When Sn<sub>6</sub>SiO<sub>8</sub> in #216 (P = 2.5 GPa) is calculated with HISS, the atomic volume is 17.5 Å3/atom. In experiments on Sn6SiO8 (P63mc) at ambient pressure, the volume is 18.77 Å³/atom (diffraction).
When AgLaPt in P4/nmm is calculated with BLYP, the electronic density of states near the Fermi level (within about 0.2 eV) is 0.453 states/eV per atom.
When KTlSeS in Ima2 is calculated with PBEsol, the longitudinal wave speed c<sub>L</sub> in a polycrystal is 2.678 km s⁻¹, the polycrystalline transverse sound velocity is 1.507 km s⁻¹ and the Debye temperature from elastic constants is 166.4 K.
We ran r²SCAN+D3(BJ)-ATM on BaV2F6 in P-31m (remark: not the ground state) and found that its total magnetic moment per atom is 0.67 μ_B/atom.
When the Sc-Au-Cu-Ag compound Sc<sub>2</sub>Au<sub>2</sub>CuAg in #139 is calculated with BEEF-vdW, the E<sub>form</sub> is -0.51 eV/atom.
We ran HSE06 on Cu<sub>2</sub>Si (copper silicide) in #189 (keeping the Pd<sub>2</sub>Si lattice) and found that its calculated bandgap is 0.00 eV.
We ran r²SCAN+rVV10 on BaGe<sub>2</sub>P<sub>2</sub> in #12 and found that its atomic volume is 23.3 Å3/atom. In the lab, BaGe2P2 (P42mc) shows a volume of 24.66 Å³/atom (diffraction).
When the Mn-Ru-Al compound MnRu<sub>2</sub>Al in #166 is calculated with r2SCAN, the atomic volume is 13.1 Å3/atom.
We ran HISS on Ge<sub>9</sub>C in #160 and found that its electronic density of states near the Fermi level (within about 0.2 eV) is 0.038 states/eV per atom.
We ran r²SCAN+rVV10 on Al2ZrTi in P4mm and found that its atomic volume is 17.7 Å3/atom.
We ran r2SCAN on PdPtF<sub>6</sub> (palladium platinum fluoride) in #148 and found that its lowest zone-center optical phonon frequency (negative if imaginary) is 82.71 cm^-1.
We ran AM05 on CsCl-type FeSi (P = 3 GPa) and found that its electronic density of states near the Fermi level (within about 0.2 eV) is 0.355 states/eV per atom and its mean magnitude of the group velocity on the Fermi surface is 1.902 10⁵ m/s.
We ran CAM-B3LYP on Ga3Al2BAs6 in P3m1 (+0.8% biaxial strain in the (0001) plane) and found that its calculated minimum direct band gap is 3.252 eV, its total energy per atom referenced to zero strain is 1.616 meV atom⁻¹ and its direction-averaged in-plane stress σ<sub>ip</sub> (positive for tension) is 1.492 GPa.
When Ti3VC2Ge2 in P3m1 is calculated with MACE-MPA-0 (machine-learned potential), the atomic volume is 13.0 Å3/atom.
We ran MACE-MPA-0 (machine-learned potential) on Ba<sub>4</sub>P<sub>2</sub>S in #64 and found that its atomic volume is 38.7 Å3/atom.
When BeCN<sub>2</sub> in #122 (P = 3 GPa) is calculated with GW (G0W0@PBEsol), the calculated minimum direct band gap is 6.705 eV.
When MgZn<sub>3</sub>S<sub>2</sub>Te<sub>2</sub> in #160 (keeping the CdZn<sub>3</sub>S<sub>2</sub>Te<sub>2</sub> lattice) is calculated with SCAN0, the calculated minimum direct band gap is 2.288 eV.
When Y<sub>4</sub>OS<sub>3</sub> in #65 is calculated with PBEsol, the shear modulus (VRH average) is 58.69 GPa, the E<sub>VRH</sub> is 149.5 GPa, the Poisson's ratio (Voigt–Reuss–Hill average) is 0.273, the longitudinal wave speed c<sub>L</sub> in a polycrystal is 6.017 km s⁻¹, the polycrystalline transverse sound velocity is 3.360 km s⁻¹ and the Debye temperature from elastic constants is 419.8 K.
We ran r2SCAN on ordered NbAs<sub>0.5</sub>P<sub>0.5</sub> in #7 ([100]–[010] shear strain: +1.8%) and found that its total energy per atom referenced to zero strain is 1.493 meV atom⁻¹ and its τ is 1.600 GPa.
We ran r2SCAN on In<sub>2</sub>Ga<sub>3</sub>NAs<sub>4</sub> in #160 and found that its lowest zone-center optical phonon frequency (negative if imaginary) is 36.91 cm^-1.
When ordered Ge<sub>0.25</sub>Si<sub>0.75</sub> in #115 (under biaxial strain of +1.5% in the (001) plane, other dimensions fixed) is calculated with Tersoff (force field), the total energy per atom referenced to zero strain is 5.866 meV atom⁻¹ and the direction-averaged in-plane stress σ<sub>ip</sub> (positive for tension) is 2.944 GPa.
We ran r2SCAN on ordered Hf<sub>0.125</sub>Ti<sub>0.125</sub>Zr<sub>0.75</sub> in #65 and found that its electronic density of states near the Fermi level (within about 0.2 eV) is 1.527 states/eV per atom.
We ran LDA+U on CuMn<sub>2</sub>As<sub>2</sub>O<sub>8</sub> in #2 (remark: doubtful) and found that its highest spin moment of any atom is 4.491 μ_B.
When Mg2PdO4 in Cmmm is calculated with r2SCAN, the atomic volume is 10.8 Å3/atom.
We ran r2SCAN on the Pt-Au-Ag compound PtAuAg<sub>2</sub> in #187 and found that its ρ<sub>0λ</sub> along c is 14.73 10⁻¹⁶ Ω m².
We ran SevenNet-l3i5 (machine-learned potential) on YTa<sub>2</sub>Si<sub>2</sub>C in #123 and found that its shear modulus (VRH average) is 39.52 GPa, its E<sub>VRH</sub> is 107.8 GPa, its elastic stiffness constant C<sub>11</sub> is 285.5 GPa, its elastic stiffness constant C<sub>12</sub> is 27.10 GPa, its elastic stiffness constant C<sub>13</sub> is 94.44 GPa and its elastic stiffness constant C<sub>33</sub> is 184.1 GPa.
When SrPbO3 in R-3 (on the lattice of BaPbO3) is calculated with r2SCAN, the mean nearest-neighbor separation is 2.279 Å and the average Sr-site bond length (6 nearest neighbors) is 2.646 Å.
We ran LDA on ordered W<sub>0.75</sub>Mo<sub>0.25</sub> in #71 and found that its electronic density of states near the Fermi level (within about 0.2 eV) is 0.495 states/eV per atom and its mean magnitude of the group velocity on the Fermi surface is 7.422 10⁵ m/s.
We ran HSEsol on zinc-blende ZnSe (ε = +4.5% along [110], all other strain components zero) and found that its calculated minimum direct band gap is 1.971 eV. Experiment gives unstrained ZnSe (cubic, F-43m) a band gap of 2.67 eV (300 K).
When the Zn-Al compound Zn<sub>2</sub>Al<sub>3</sub> in #166 is calculated with LDA, the E<sub>form</sub> is 0.01 eV/atom.
We ran LDA on the Ta-Cu compound TaCu in #129 and found that its E<sub>form</sub> is 0.16 eV/atom.
We ran PBEsol on the Sc-Y-In-Ga compound ScYInGa in #99 (keeping the LaYInGa lattice) and found that its electrical resistivity at 300 K is 55.3 μΩ·cm.